Calculated properties

O7RuY2 in P21, no. 4 by r2SCAN+rVV10 => maximum local moment m_max 1.54 μ_B, net magnetization 0.00 T
Ga2NiSb3 in P21/m, no. 11 by r2SCAN+rVV10 => ΔEf -0.16 eV atom⁻¹
Ni2Te2V in P4mm, no. 99 by r2SCAN meta-GGA => ΔEf -0.20 eV atom⁻¹
Ag7BiGe3O12 in P312 by r2SCAN+rVV10 => ΔEf -0.93 eV atom⁻¹
NbS8V3 in Cm, no. 8 by r2SCAN meta-GGA => maximum local moment m_max 1.23 μ_B, net magnetization 0.20 T
In2O6RuSr in R3, no. 146 by r2SCAN meta-GGA => ρ 6.83 g/cm3, signed distance to the hull of all other phases (positive above) 43 meV/atom, cohesive energy 4.90 eV atom⁻¹, N(EF) 0.14 per eV per atom
O5WZn3 in P-62c, no. 190 by r2SCAN meta-GGA => ΔEf -1.59 eV atom⁻¹
FeMn2O9Sr2Y in P-3c1, no. 165 by r2SCAN+U (remark: the magnetic order is undecided) => net magnetic moment μ 0.73 μ_B/atom
NiO3Tc in R-3, no. 148 by r2SCAN+U (remark: the magnetic order is undecided) => net magnetic moment μ 0.00 μ_B/atom
Al3Pt2Si in R3m, no. 160 by r2SCAN meta-GGA => net magnetic moment μ 0.00 μ_B/atom
Ti9V2Co2NiC11 in P4/mmm by r2SCAN meta-GGA => ΔEf -0.75 eV atom⁻¹
YRhTiO5 in P21 by r2SCAN meta-GGA => calculated Eg^dir 0.72 eV
As7Cs3 in F-43m, no. 216 by HSE06 hybrid DFT => average volume per atom 100.5 Å³/atom [experiment: As7Cs3 (Pbca): volume = 36.98 Å³/atom (diffraction)]
Cd4Hg2Te7Tl2 in Cm, no. 8 by r2SCAN+rVV10 => net magnetic moment μ 0.00 μ_B/atom
C3Cr6GaLiMg in P3m1, no. 156 by r2SCAN meta-GGA => maximum local moment m_max 1.95 μ_B, net magnetization 0.01 T, modulus of the electron spin polarization P(EF) 3 %
Fe4CoPt2Ga in P4/mmm by r2SCAN meta-GGA => ρ 11.81 g/cm3, signed distance to the hull of all other phases (positive above) 127 meV/atom, cohesive energy 4.91 eV atom⁻¹, N(EF) 0.50 per eV per atom